Relaxed structures from a DFT study of interstitial Ru in Pb2ZrTiO6 (R3m)

They can include metastable forms and reference structures, such as a clean host or a free molecule. Learned potentials proposed many of the starting structures, and made any amorphous part.

A periodic cell (O36Pb12RuTi6Zr6, charge +6, net moment 2 μB), relaxed in HSE06 with forces of up to 0.14 eV/Å left:
61
Lattice="5.7339 -6.621 -4.7477 -2.867 8.2762 -4.7477 5.7339 6.621 4.7477" pbc="T T T"
O 3.975 2.489 -7.752
Ti 2.904 1.635 -6.181
O 5.623 -1.696 -5.284
O 4.275 0.856 -5.308
O 2.787 3.295 -5.251
O 1.504 5.86 -5.332
O 7.269 5.895 -5.341
O 4.411 5.746 -5.151
Pb 3.086 -1.645 -4.996
Pb 5.827 3.151 -4.898
Pb 0.114 3.315 -4.879
Pb 8.128 8.474 -4.501
Zr 5.86 -0.05 -3.858
Zr 8.589 4.869 -3.872
Zr 2.923 4.925 -3.842
O 3.009 -3.122 -2.916
O 4.194 -0.782 -2.899
O 6.906 4.218 -2.949
O 1.208 4.263 -2.9
O 8.394 6.754 -2.931
O 3.941 9.334 -2.901
O 5.666 1.737 -2.83
O 2.812 6.748 -2.848
O 1.309 9.008 -2.817
O 7.065 9.153 -2.759
Pb 2.358 10.905 -2.754
O 7.269 -0.913 -2.718
Pb 3.078 1.616 -2.667
O 4.141 3.985 -2.583
Pb 5.862 6.486 -2.628
Pb 5.614 -3.451 -2.526
Pb 0.091 6.496 -2.493
Pb 8.801 1.629 -2.443
Ti 3.096 -1.634 -1.602
Ti 0.109 3.302 -1.585
Ti 8.438 -1.702 -1.499
Ti 5.824 3.337 -1.531
Ti 2.821 8.131 -1.491
O 1.613 2.647 -0.658
O 7.347 2.629 -0.679
O 3.011 0.021 -0.624
O 5.712 5.012 -0.607
O 2.617 9.953 -0.609
O 4.295 12.49 -0.578
O 10.271 2.238 -0.482
O 1.403 7.422 -0.537
O 4.251 7.546 -0.539
O 7.218 7.462 -0.541
O 8.698 -0.048 -0.434
Pb 3.069 4.704 -0.258
Pb 5.627 -0.105 -0.158
O 4.561 2.523 -0.211
Zr 5.747 6.749 0.639
Zr 2.687 1.525 0.711
Zr 8.419 1.771 0.878
O 5.768 8.453 1.788
O 3.012 3.326 1.954
O 4.425 5.78 2.012
O 7.137 5.767 1.985
O 4.192 10.634 2.044
Ru 5.822 5.013 3.074

A periodic cell (O36Pb12RuTi6Zr6, charge +4, net moment 2 μB), relaxed in HSE06:
61
Lattice="5.7339 -6.621 -4.7477 -2.867 8.2762 -4.7477 5.7339 6.621 4.7477" pbc="T T T"
O 4.184 2.426 -7.581
Ru 1.308 4.082 -6.343
Ti 2.959 1.534 -6.219
O 1.303 5.663 -5.276
O 7.078 5.671 -5.311
O 4.246 5.777 -5.306
O 5.61 -1.699 -5.243
O 4.245 0.775 -5.238
O 2.757 3.227 -5.218
Pb 3.07 -1.632 -4.813
Pb 5.771 3.446 -4.829
Zr 5.755 0.061 -3.859
Zr 8.551 5.069 -3.884
Zr 2.882 4.925 -3.839
O 4.341 4.027 -2.873
O 7.066 4.054 -2.864
O 4.181 8.992 -2.948
O 7.145 -0.98 -2.812
O 4.178 -0.882 -2.838
O 5.619 1.722 -2.783
O 2.775 6.692 -2.834
O 8.495 6.766 -2.842
Pb 6.288 -3.016 -2.696
O 1.344 4.14 -2.699
O 1.516 9.115 -2.736
O 7.118 9.177 -2.732
Pb 3.057 1.752 -2.515
Pb 8.662 1.793 -2.535
Pb 0.16 6.431 -2.468
Pb 5.783 6.706 -2.416
Ti 2.807 8.231 -1.553
Ti 8.732 -1.607 -1.523
Ti 2.737 -1.519 -1.54
Ti 5.736 3.327 -1.52
Ti 0.055 3.299 -1.449
O 8.537 -0.047 -0.555
O 9.94 2.48 -0.616
O 5.584 4.974 -0.578
O 7.18 7.352 -0.558
O 2.813 -0.012 -0.509
O 7.066 2.485 -0.539
O 4.194 2.565 -0.545
O 1.447 7.442 -0.523
O 4.346 7.559 -0.54
O 3.031 9.923 -0.54
O 4.213 12.525 -0.545
O 1.286 2.437 -0.43
Pb 3.074 4.885 -0.164
Pb 5.874 -0.138 -0.125
Pb 0.151 0.119 -0.045
Pb 5.281 9.676 0.082
Zr 8.479 1.631 0.684
Zr 5.786 6.558 0.848
Zr 2.941 1.572 0.893
O 5.618 8.374 1.834
O 4.328 10.69 1.824
O 2.726 3.387 1.871
O 4.195 5.704 1.898
O 7.22 5.692 1.923
O 8.522 3.298 1.969
Pb 5.856 3.217 2.3

A periodic cell (O36Pb12RuTi6Zr6, charge +3, net moment 1 μB), relaxed in HSE06 with forces of up to 0.18 eV/Å left:
61
Lattice="5.7339 -6.621 -4.7477 -2.867 8.2762 -4.7477 5.7339 6.621 4.7477" pbc="T T T"
O 4.196 2.414 -7.586
Ru 1.325 4.079 -6.35
Ti 2.947 1.544 -6.231
O 7.075 5.677 -5.309
O 4.261 5.777 -5.303
O 5.603 -1.702 -5.241
O 4.238 0.781 -5.238
O 2.777 3.22 -5.22
O 1.306 5.77 -5.22
Pb 3.037 -1.624 -4.79
Pb 5.735 3.467 -4.819
Zr 5.756 0.065 -3.876
Zr 2.859 4.943 -3.864
Zr 8.556 5.055 -3.889
O 4.325 4.03 -2.881
O 7.068 4.039 -2.869
O 4.182 8.987 -2.942
O 7.128 -0.981 -2.814
O 4.174 -0.866 -2.85
O 5.602 1.717 -2.786
O 2.777 6.69 -2.829
O 8.522 6.738 -2.834
O 7.125 9.068 -2.806
Pb 6.257 -3.013 -2.701
O 1.344 4.146 -2.697
O 1.51 9.103 -2.748
Pb 3.064 1.749 -2.518
Pb 8.662 1.799 -2.519
Pb 0.148 6.435 -2.484
Pb 5.779 6.76 -2.415
Ti 8.721 -1.617 -1.527
Ti 2.793 -1.541 -1.49
Ti 0.051 3.302 -1.456
Ti 5.748 3.332 -1.516
Ti 2.81 8.24 -1.544
O 8.526 -0.05 -0.571
O 9.941 2.472 -0.625
O 5.585 4.957 -0.559
O 7.182 7.345 -0.554
O 2.821 -0.001 -0.51
O 7.064 2.479 -0.539
O 4.189 2.569 -0.549
O 1.448 7.441 -0.521
O 4.34 7.542 -0.545
O 3.021 9.918 -0.543
O 4.216 12.512 -0.546
O 1.273 2.438 -0.424
Pb 3.079 4.89 -0.17
Pb 5.865 -0.131 -0.128
Pb 0.115 0.131 -0.021
Pb 5.329 9.695 0.063
Zr 8.511 1.612 0.711
Zr 2.942 1.58 0.893
Zr 5.8 6.558 0.866
O 5.621 8.37 1.839
O 4.328 10.685 1.824
O 2.71 3.386 1.87
O 4.19 5.7 1.889
O 7.22 5.673 1.923
O 8.532 3.3 1.957
Pb 5.893 3.241 2.309

A periodic cell (O36Pb12RuTi6Zr6, charge +2), relaxed in HSE06 with forces of up to 0.22 eV/Å left:
61
Lattice="5.7339 -6.621 -4.7477 -2.867 8.2762 -4.7477 5.7339 6.621 4.7477" pbc="T T T"
O 4.184 2.39 -7.586
Ti 2.877 1.75 -6.271
O 7.193 5.774 -5.36
O 5.583 -1.645 -5.338
Pb 3.352 -1.36 -5.334
O 4.162 0.735 -5.253
O 1.463 5.794 -5.315
O 4.338 5.756 -5.301
O 2.761 3.268 -5.248
Pb 0.177 3.329 -4.89
Pb 5.793 3.353 -4.777
Zr 5.833 0.022 -3.877
Zr 2.923 4.984 -3.896
Zr 8.642 4.975 -3.922
O 7.225 -1.005 -2.859
O 4.312 -0.904 -2.863
O 5.641 1.73 -2.864
O 7.027 4.061 -2.91
O 1.252 4.189 -2.887
O 2.718 6.726 -2.855
O 7.204 8.949 -2.874
O 4.263 8.954 -2.852
O 1.549 9.187 -2.902
O 4.319 4.043 -2.842
O 8.47 6.586 -2.708
Pb 0.246 6.597 -2.551
Pb 5.633 -3.029 -2.497
Pb 3.123 1.592 -2.52
Pb 8.829 1.759 -2.496
Pb 5.917 6.758 -2.491
Pb 2.441 11.326 -2.405
Ti 0.082 3.251 -1.551
Ti 5.725 3.317 -1.558
Ti 2.83 -1.667 -1.46
Ti 8.573 -1.593 -1.498
Ti 2.951 8.219 -1.498
O 4.306 2.478 -0.597
O 1.407 7.471 -0.583
O 7.069 7.534 -0.555
O 2.801 9.952 -0.616
O 8.647 -0.067 -0.513
O 2.957 0.003 -0.537
O 7.124 2.423 -0.546
O 10.098 2.365 -0.541
O 1.415 2.53 -0.533
O 5.66 4.954 -0.519
O 4.227 7.454 -0.494
O 4.412 12.461 -0.364
Pb 11.357 0.033 -0.093
Pb 5.681 0.07 -0.045
Pb 3.034 4.945 -0.029
Ru 7.134 4.104 0.73
Zr 2.771 1.613 0.818
Zr 8.587 1.665 0.86
Zr 5.785 6.636 0.877
O 3.066 3.376 1.852
O 4.188 5.844 1.883
O 5.672 8.411 1.892
O 8.611 3.347 2.02
O 7.232 5.759 2.022
O 4.18 10.66 2.068

A periodic cell (O36Pb12RuTi6Zr6, charge +1, net moment 1 μB), relaxed in HSE06 with forces of up to 0.11 eV/Å left:
61
Lattice="5.7339 -6.621 -4.7477 -2.867 8.2762 -4.7477 5.7339 6.621 4.7477" pbc="T T T"
O 4.163 2.392 -7.61
Ti 2.893 1.747 -6.263
Pb 3.352 -1.373 -5.385
O 5.688 -1.654 -5.338
O 4.21 0.825 -5.26
O 2.756 3.299 -5.283
O 1.455 5.813 -5.303
O 4.311 5.786 -5.296
O 7.144 5.794 -5.296
Pb 0.163 3.325 -4.865
Pb 5.795 3.324 -4.749
Zr 5.827 0.018 -3.874
Zr 2.922 4.977 -3.894
Zr 8.641 4.968 -3.939
O 4.312 -0.9 -2.872
O 5.659 1.732 -2.854
O 4.332 4.034 -2.857
O 7.05 4.064 -2.882
O 1.278 4.15 -2.902
O 7.187 8.963 -2.881
O 1.496 9.112 -2.89
O 7.231 -0.964 -2.845
O 8.472 6.624 -2.766
O 2.727 6.703 -2.838
O 4.239 8.966 -2.849
Pb 5.631 -3.045 -2.481
Pb 3.108 1.592 -2.497
Pb 8.844 1.759 -2.507
Pb 0.272 6.626 -2.537
Pb 5.933 6.765 -2.503
Pb 2.422 11.334 -2.414
Ti 2.819 -1.67 -1.485
Ti 8.567 -1.591 -1.485
Ti 0.085 3.262 -1.54
Ti 5.742 3.322 -1.535
Ti 2.958 8.228 -1.479
O 2.953 0.005 -0.558
O 1.42 2.494 -0.562
O 4.302 2.48 -0.577
O 1.417 7.465 -0.572
O 7.096 7.521 -0.559
O 8.642 -0.044 -0.525
O 7.121 2.412 -0.549
O 10.085 2.416 -0.55
O 5.653 4.963 -0.53
O 4.24 7.444 -0.493
O 2.81 9.902 -0.548
O 4.382 12.465 -0.401
Pb 11.358 0 -0.067
Pb 5.662 0.047 -0.037
Pb 3.004 4.944 -0.017
Ru 7.134 4.105 0.72
Zr 2.766 1.612 0.824
Zr 8.575 1.679 0.855
Zr 5.789 6.618 0.872
O 2.968 3.372 1.856
O 4.196 5.805 1.884
O 5.668 8.393 1.885
O 8.627 3.347 2.024
O 7.243 5.774 2.016
O 4.23 10.665 2.008

A periodic cell (O36Pb12RuTi6Zr6), relaxed in HSE06:
61
Lattice="5.7339 -6.621 -4.7477 -2.867 8.2762 -4.7477 5.7339 6.621 4.7477" pbc="T T T"
O 4.256 2.452 -7.612
Ru 1.432 4.114 -6.359
Ti 2.801 1.638 -6.254
O 4.274 0.737 -5.327
O 4.36 5.818 -5.328
O 7.166 5.794 -5.279
O 5.645 -1.702 -5.233
O 2.947 3.195 -5.171
O 1.371 5.896 -5.193
Pb 3.005 -1.541 -4.82
Pb 5.633 3.431 -4.772
Zr 5.74 0.082 -3.881
Zr 2.757 4.916 -3.923
Zr 8.548 4.989 -3.845
Pb 6.181 -3.04 -2.987
O 4.215 -0.828 -2.859
O 5.655 1.813 -2.899
O 4.397 4.194 -2.885
O 2.969 6.705 -2.899
O 8.693 6.714 -2.867
O 1.544 9.001 -2.888
O 4.236 9.056 -2.869
O 7.277 -0.752 -2.832
O 7.075 4.108 -2.819
O 7.246 8.993 -2.808
O 1.385 4.109 -2.721
Pb 5.506 6.544 -2.478
Pb -0.157 6.554 -2.459
Pb 8.64 1.605 -2.395
Pb 2.907 1.668 -2.441
Ti 2.844 -1.664 -1.502
Ti 8.651 -1.637 -1.457
Ti 0.019 3.306 -1.541
Ti 5.754 3.309 -1.487
Ti 2.764 8.242 -1.546
O 2.778 0.018 -0.577
O 7.117 2.449 -0.553
O 4.262 2.485 -0.612
O 10.012 2.466 -0.551
O 1.427 7.407 -0.592
O 4.252 7.402 -0.562
O 2.836 9.904 -0.583
O 4.267 12.428 -0.56
O 8.599 -0.001 -0.523
O 1.355 2.464 -0.478
O 5.631 4.93 -0.523
O 7.204 7.376 -0.533
Pb 0.158 0.058 -0.06
Pb 3.002 5.035 -0.072
Pb 5.314 9.695 -0.059
Pb 5.856 -0.064 -0.046
Zr 2.936 1.624 0.866
Zr 8.618 1.661 0.872
Zr 5.787 6.593 0.887
O 2.973 3.4 1.884
O 8.568 3.423 1.945
O 7.232 5.719 1.904
O 4.233 5.774 1.907
O 4.364 10.769 1.942
O 5.733 8.336 1.952
Pb 5.756 3.327 2.334

A periodic cell (O36Pb12RuTi6Zr6, charge +2, net moment 2 μB), relaxed in HSE06 with forces of up to 0.12 eV/Å left:
61
Lattice="5.7339 -6.621 -4.7477 -2.867 8.2762 -4.7477 5.7339 6.621 4.7477" pbc="T T T"
O 4.153 2.399 -7.617
Ti 2.896 1.753 -6.26
Pb 3.386 -1.345 -5.456
O 5.679 -1.656 -5.327
O 4.22 0.824 -5.259
O 2.752 3.299 -5.278
O 1.446 5.804 -5.292
O 4.299 5.788 -5.297
O 7.135 5.791 -5.294
Pb 0.176 3.32 -4.873
Pb 5.814 3.313 -4.771
Zr 8.651 4.973 -3.951
Zr 5.818 0.018 -3.865
Zr 2.924 4.973 -3.89
O 7.227 -0.983 -2.852
O 5.674 1.741 -2.853
O 7.032 4.084 -2.877
O 1.275 4.153 -2.897
O 7.195 8.946 -2.875
O 1.482 9.105 -2.88
O 4.312 -0.875 -2.831
O 4.323 4.025 -2.845
O 2.735 6.711 -2.844
O 4.228 8.993 -2.849
O 8.485 6.607 -2.743
Pb 5.677 -3.047 -2.493
Pb 3.11 1.57 -2.504
Pb 8.85 1.759 -2.504
Pb 0.285 6.649 -2.537
Pb 5.961 6.733 -2.515
Pb 2.383 11.313 -2.385
Ti 5.7 3.334 -1.58
Ti 8.562 -1.584 -1.48
Ti 0.095 3.27 -1.543
Ti 2.956 8.222 -1.483
Ti 2.866 -1.682 -1.449
O 2.895 -0.002 -0.567
O 1.42 2.505 -0.555
O 4.311 2.461 -0.58
O 1.427 7.454 -0.569
O 7.097 7.516 -0.556
O 8.601 -0.037 -0.52
O 10.093 2.388 -0.543
O 7.125 2.494 -0.503
O 5.647 4.96 -0.536
O 4.242 7.455 -0.487
O 2.778 9.903 -0.545
O 4.382 12.454 -0.408
Pb 11.391 0.031 -0.085
Pb 5.707 0.053 -0.023
Pb 2.978 4.951 -0.011
Ru 7.136 4.113 0.717
Zr 2.769 1.612 0.817
Zr 8.611 1.661 0.875
Zr 5.757 6.643 0.853
O 2.962 3.364 1.866
O 7.233 5.687 1.947
O 4.193 5.813 1.892
O 5.669 8.389 1.889
O 8.625 3.357 2.005
O 4.215 10.665 2.027

A periodic cell (O36Pb12RuTi6Zr6, charge +4, net moment 4 μB), relaxed in HSE06:
61
Lattice="5.7339 -6.621 -4.7477 -2.867 8.2762 -4.7477 5.7339 6.621 4.7477" pbc="T T T"
O 4.191 2.379 -7.586
Ru 1.377 4.099 -6.383
Ti 2.965 1.491 -6.282
O 4.225 0.743 -5.252
O 2.733 3.288 -5.295
O 1.344 5.678 -5.292
O 7.103 5.667 -5.321
O 5.637 -1.729 -5.192
O 4.308 5.816 -5.247
Pb 3.103 -1.626 -4.854
Pb 5.801 3.448 -4.831
Zr 5.76 0.09 -3.851
Zr 8.563 5.035 -3.87
Zr 2.902 4.968 -3.846
Pb 6.267 -2.97 -3.03
O 4.308 4.026 -2.851
O 7.027 4.086 -2.862
O 4.201 8.948 -2.898
O 4.183 -0.882 -2.845
O 7.199 -0.909 -2.82
O 5.608 1.749 -2.8
O 2.725 6.683 -2.835
O 8.454 6.746 -2.832
O 1.518 9.073 -2.794
O 7.141 9.174 -2.76
O 1.319 4.106 -2.736
Pb 8.706 1.7 -2.499
Pb 3.075 1.783 -2.5
Pb 0.198 6.508 -2.471
Pb 5.778 6.694 -2.415
Ti 8.636 -1.659 -1.472
Ti 2.753 -1.515 -1.528
Ti 0.053 3.302 -1.508
Ti 5.744 3.333 -1.518
Ti 2.819 8.275 -1.517
O 8.604 -0.039 -0.557
O 4.211 2.531 -0.551
O 9.944 2.474 -0.568
O 5.604 4.965 -0.567
O 1.398 7.449 -0.551
O 2.823 -0.018 -0.516
O 7.061 2.467 -0.53
O 7.158 7.4 -0.55
O 4.267 7.47 -0.506
O 2.915 9.892 -0.504
O 4.235 12.475 -0.54
O 1.276 2.433 -0.416
Pb 5.783 -0.088 -0.077
Pb 0.108 0.148 -0.088
Pb 3.133 4.995 -0.148
Pb 5.27 9.67 0.111
Zr 8.455 1.6 0.682
Zr 2.934 1.595 0.895
Zr 5.806 6.563 0.867
O 2.773 3.38 1.889
O 7.222 5.63 1.924
O 4.247 5.658 1.895
O 5.603 8.322 1.927
O 4.287 10.69 1.92
O 8.631 3.257 2.01
Pb 5.736 3.377 2.315

A periodic cell (O36Pb12RuTi6Zr6, charge +3, net moment 3 μB), relaxed in HSE06:
61
Lattice="5.7339 -6.621 -4.7477 -2.867 8.2762 -4.7477 5.7339 6.621 4.7477" pbc="T T T"
O 4.2 2.399 -7.591
Ru 1.362 4.11 -6.384
Ti 2.963 1.547 -6.228
O 4.233 0.758 -5.252
O 1.328 5.695 -5.294
O 7.098 5.691 -5.309
O 4.292 5.812 -5.273
O 5.621 -1.718 -5.203
O 2.808 3.228 -5.233
Pb 3.1 -1.654 -4.833
Pb 5.78 3.445 -4.833
Pb 2.964 8.132 -4.838
Zr 5.768 0.071 -3.862
Zr 2.892 4.927 -3.871
Zr 8.556 5.045 -3.853
Pb 6.282 -3.006 -2.942
O 7.023 4.095 -2.856
O 2.731 6.677 -2.857
O 4.194 8.959 -2.905
O 7.189 -0.905 -2.809
O 4.171 -0.849 -2.845
O 5.602 1.755 -2.825
O 4.316 4.046 -2.847
O 8.456 6.764 -2.843
O 1.518 9.073 -2.789
O 7.138 9.175 -2.758
O 1.312 4.127 -2.731
Pb 3.082 1.737 -2.521
Pb 8.719 1.693 -2.491
Pb 0.191 6.473 -2.482
Pb 5.796 6.703 -2.413
Ti 8.67 -1.635 -1.486
Ti 2.749 -1.535 -1.54
Ti 0.055 3.293 -1.493
Ti 5.743 3.327 -1.521
Ti 2.818 8.255 -1.525
O 4.208 2.533 -0.564
O 9.939 2.483 -0.578
O 1.406 7.434 -0.556
O 2.816 -0.022 -0.517
O 8.584 -0.033 -0.548
O 7.062 2.459 -0.55
O 5.595 4.954 -0.549
O 7.149 7.388 -0.549
O 4.267 7.471 -0.52
O 2.913 9.901 -0.527
O 4.222 12.481 -0.536
O 1.284 2.447 -0.422
Pb 3.128 4.951 -0.159
Pb 0.121 0.109 -0.046
Pb 5.291 9.694 0.092
Zr 8.464 1.636 0.713
Zr 2.947 1.582 0.884
Zr 5.794 6.569 0.868
O 8.536 3.326 1.942
O 2.794 3.382 1.876
O 4.212 5.7 1.9
O 7.205 5.678 1.944
O 5.603 8.334 1.922
O 4.286 10.703 1.913
Pb 5.789 3.306 2.33

A periodic cell (O36Pb12RuTi6Zr6, charge +6, net moment 4 μB), relaxed in HSE06 with forces of up to 0.10 eV/Å left:
61
Lattice="5.7339 -6.621 -4.7477 -2.867 8.2762 -4.7477 5.7339 6.621 4.7477" pbc="T T T"
O 3.98 2.489 -7.752
Ti 2.906 1.628 -6.186
O 7.286 5.904 -5.354
O 5.627 -1.695 -5.283
O 4.279 0.862 -5.307
O 2.774 3.295 -5.256
O 1.492 5.865 -5.332
O 4.4 5.751 -5.159
Pb 3.063 -1.66 -4.982
Pb 5.833 3.149 -4.896
Pb 0.127 3.3 -4.885
Pb 8.151 8.48 -4.51
Zr 5.839 -0.041 -3.87
Zr 2.921 4.927 -3.846
Zr 8.606 4.86 -3.849
O 6.907 4.22 -2.952
O 3.012 -3.134 -2.916
O 4.187 -0.78 -2.897
O 1.204 4.265 -2.902
O 8.406 6.745 -2.923
O 3.949 9.332 -2.894
O 5.667 1.744 -2.83
O 2.803 6.748 -2.844
O 1.319 9.022 -2.819
O 7.073 9.142 -2.772
Pb 2.377 10.91 -2.764
O 7.254 -0.908 -2.728
Pb 3.055 1.614 -2.66
O 4.14 3.993 -2.583
Pb 5.864 6.481 -2.615
Pb 5.59 -3.449 -2.532
Pb 0.108 6.506 -2.496
Pb 8.805 1.622 -2.446
Ti 3.082 -1.625 -1.606
Ti 0.112 3.31 -1.581
Ti 8.406 -1.686 -1.521
Ti 5.824 3.329 -1.534
Ti 2.831 8.137 -1.478
O 7.353 2.632 -0.68
O 1.622 2.651 -0.663
O 3.007 0.027 -0.617
O 5.72 5.015 -0.61
O 2.625 9.952 -0.598
O 4.286 12.485 -0.574
O 10.281 2.23 -0.48
O 1.4 7.428 -0.537
O 4.253 7.537 -0.533
O 7.214 7.464 -0.545
O 8.683 -0.05 -0.447
Pb 3.076 4.713 -0.269
Pb 5.607 -0.112 -0.153
O 4.57 2.53 -0.209
Zr 2.689 1.544 0.722
Zr 5.765 6.74 0.653
Zr 8.422 1.754 0.867
O 5.779 8.45 1.789
O 3.006 3.331 1.955
O 4.42 5.774 2.015
O 7.144 5.767 1.98
O 4.192 10.618 2.062
Ru 5.807 5 3.083

A periodic cell (O36Pb12RuTi6Zr6, charge +6, net moment 2 μB), relaxed in DD-RSH-CAM:
61
Lattice="5.7339 -6.621 -4.7477 -2.867 8.2762 -4.7477 5.7339 6.621 4.7477" pbc="T T T"
O 3.961 2.479 -7.759
Ti 2.896 1.638 -6.183
O 7.275 5.904 -5.364
O 5.627 -1.698 -5.296
O 4.255 0.852 -5.313
O 2.787 3.299 -5.262
O 1.494 5.867 -5.338
O 4.395 5.767 -5.173
Pb 3.103 -1.638 -4.973
Pb 5.824 3.129 -4.855
Pb 0.11 3.331 -4.842
Pb 8.097 8.477 -4.492
Zr 8.589 4.875 -3.884
Zr 5.878 -0.061 -3.849
Zr 2.932 4.925 -3.835
O 8.375 6.766 -2.951
O 3.009 -3.112 -2.915
O 4.199 -0.785 -2.899
O 1.232 4.249 -2.886
O 6.935 4.203 -2.938
O 1.315 9.008 -2.852
O 3.925 9.349 -2.894
O 5.678 1.731 -2.836
O 2.812 6.749 -2.841
O 7.059 9.174 -2.776
O 7.292 -0.916 -2.73
Pb 2.323 10.888 -2.739
Pb 3.103 1.609 -2.65
O 4.188 3.998 -2.622
Pb 5.871 6.459 -2.601
Pb 5.614 -3.466 -2.488
Pb 0.081 6.483 -2.462
Pb 8.8 1.63 -2.409
Ti 3.086 -1.633 -1.608
Ti 0.114 3.295 -1.585
Ti 8.445 -1.69 -1.489
Ti 5.828 3.339 -1.514
Ti 2.82 8.124 -1.484
O 7.336 2.62 -0.666
O 3.011 0.024 -0.635
O 1.598 2.638 -0.647
O 5.724 5.018 -0.62
O 7.207 7.471 -0.553
O 2.603 9.951 -0.625
O 4.285 12.506 -0.604
O 10.267 2.235 -0.506
O 1.394 7.423 -0.544
O 4.244 7.543 -0.54
O 8.705 -0.042 -0.449
O 4.549 2.546 -0.23
Pb 3.085 4.673 -0.221
Pb 5.608 -0.126 -0.12
Zr 5.747 6.762 0.638
Zr 2.662 1.503 0.708
Zr 8.398 1.786 0.898
O 5.774 8.46 1.782
O 3.031 3.321 1.94
O 4.44 5.779 2
O 7.133 5.773 1.98
O 4.227 10.658 2
Ru 5.822 5.012 3.057

A periodic cell (O36Pb12RuTi6Zr6, charge +5, net moment 3 μB), relaxed in DD-RSH-CAM with forces of up to 0.13 eV/Å left:
61
Lattice="5.7339 -6.621 -4.7477 -2.867 8.2762 -4.7477 5.7339 6.621 4.7477" pbc="T T T"
O 4.04 2.627 -7.616
Pb 2.595 4.303 -7.553
Ti 2.845 1.546 -6.166
O 5.903 -1.625 -5.29
O 2.715 3.289 -5.255
O 1.526 5.912 -5.29
O 4.257 5.879 -5.284
O 4.268 0.885 -5.244
O 7.19 5.809 -5.244
O 4.594 -4.126 -4.974
Pb 0.199 3.153 -4.793
Pb 5.955 3.326 -4.782
Pb 2.658 8.561 -4.494
Zr 5.692 0.124 -4.066
Zr 2.951 4.857 -3.797
Zr 8.723 4.906 -3.763
O 5.936 1.788 -2.886
O 1.312 4.2 -2.869
O 4.073 9.113 -2.877
O 0.187 1.725 -2.791
O 7.082 4.187 -2.838
O 2.759 6.697 -2.8
O 8.527 6.733 -2.813
O 1.426 9.054 -2.809
O 7.168 9.101 -2.759
O 4.42 -0.863 -2.689
O 7.119 -0.871 -2.707
O 4.376 4.052 -2.687
Pb 0.303 6.483 -2.567
Pb 8.464 1.598 -2.486
Pb 2.714 1.532 -2.407
Pb 5.909 6.435 -2.424
Pb 2.787 11.43 -2.385
Ru 5.774 -1.625 -1.611
Ti 2.686 -1.673 -1.498
Ti 8.816 -1.646 -1.514
Ti -0.001 3.336 -1.471
Ti 5.726 3.276 -1.503
Ti 2.951 8.199 -1.384
O 7.327 2.546 -0.58
O 1.627 2.642 -0.564
O 2.819 -0.018 -0.517
O 8.694 -0.002 -0.526
O 5.857 4.919 -0.503
O 7.165 7.433 -0.505
O 1.499 7.453 -0.482
O 4.327 7.487 -0.472
O 2.779 9.904 -0.487
O 4.332 12.409 -0.462
O 4.55 2.315 -0.413
Pb 2.747 4.825 -0.125
Pb 8.444 4.754 -0.075
Pb 2.801 14.73 -0.062
Zr 8.506 1.573 0.845
Zr 2.778 1.689 0.904
Zr 5.71 6.586 0.909
O 2.943 3.445 1.909
O 8.652 3.386 1.927
O 7.312 5.748 1.941
O 4.223 5.781 1.986
O 4.337 10.608 2.113

A periodic cell (O36Pb12RuTi6Zr6, charge +4, net moment 2 μB), relaxed in DD-RSH-CAM with forces of up to 0.11 eV/Å left:
61
Lattice="5.7339 -6.621 -4.7477 -2.867 8.2762 -4.7477 5.7339 6.621 4.7477" pbc="T T T"
O 4.182 2.428 -7.583
Ru 1.307 4.08 -6.348
Ti 2.958 1.533 -6.214
O 5.607 -1.703 -5.257
O 1.3 5.656 -5.291
O 7.083 5.685 -5.313
O 4.252 5.774 -5.315
O 4.243 0.774 -5.239
O 2.75 3.228 -5.229
Pb 3.081 -1.625 -4.794
Pb 5.772 3.456 -4.804
Pb 3.007 8.13 -4.847
Zr 5.755 0.067 -3.857
Zr 8.549 5.081 -3.879
Zr 2.874 4.919 -3.829
O 4.174 8.995 -2.96
O 4.336 4.023 -2.875
O 7.058 4.065 -2.87
O 7.143 -0.989 -2.823
O 4.176 -0.879 -2.843
O 5.623 1.73 -2.794
O 2.78 6.691 -2.841
O 8.504 6.77 -2.837
Pb 6.302 -3.01 -2.683
O 1.337 4.139 -2.706
O 1.517 9.097 -2.75
O 7.111 9.184 -2.734
Pb 3.062 1.752 -2.488
Pb 8.663 1.801 -2.516
Pb 0.166 6.43 -2.441
Pb 5.786 6.71 -2.391
Pb 2.991 11.499 -2.425
Ti 2.806 8.232 -1.556
Ti 8.731 -1.604 -1.52
Ti 2.736 -1.52 -1.536
Ti 0.052 3.297 -1.453
Ti 5.736 3.327 -1.52
O 8.534 -0.044 -0.566
O 7.073 2.487 -0.558
O 9.941 2.48 -0.627
O 5.586 4.97 -0.579
O 7.18 7.351 -0.561
O 4.348 7.564 -0.554
O 3.028 9.919 -0.556
O 4.212 12.52 -0.556
O 2.805 -0.013 -0.513
O 4.201 2.561 -0.55
O 1.448 7.436 -0.536
O 1.282 2.439 -0.442
Pb 3.086 4.88 -0.14
Pb 0.156 0.132 -0.024
Pb 5.265 9.669 0.083
Zr 8.473 1.631 0.68
Zr 2.943 1.566 0.899
Zr 5.791 6.553 0.858
O 5.614 8.374 1.821
O 4.318 10.68 1.806
O 2.727 3.384 1.868
O 4.192 5.699 1.893
O 7.226 5.693 1.925
O 8.528 3.293 1.966
